Simulation summary

[HSE06] AlCl₃ (No. 12): atomic volume = 26 Å³ per atom [experiment: volume 22.09 Å³/atom (diffraction)]
[OFR2] sulvanite Cu3NbS4 (P-43m): atomic volume = 20 Å³ per atom [experiment: volume 20.80 Å³/atom (294 K, diffraction)]
[r2SCAN] VCl₃ (No. 148): atomic volume = 25 Å³ per atom [experiment: volume 22.62 Å³/atom (diffraction)]
[PBEsol] B2 RhGa (Pm-3m): atomic volume = 13 Å³ per atom [experiment: volume 13.55 Å³/atom (diffraction)]